Na2MnGe2Se6 (I4/mcm) was studied in HSE06+D3 (remark: D3 may have made this false), where its calculated band gap equals 2.35 eV. Measurements on it find an optical gap of 1.93 eV (an indirect gap, at an unstated temperature, by UV-vis-NIR spectroscopy).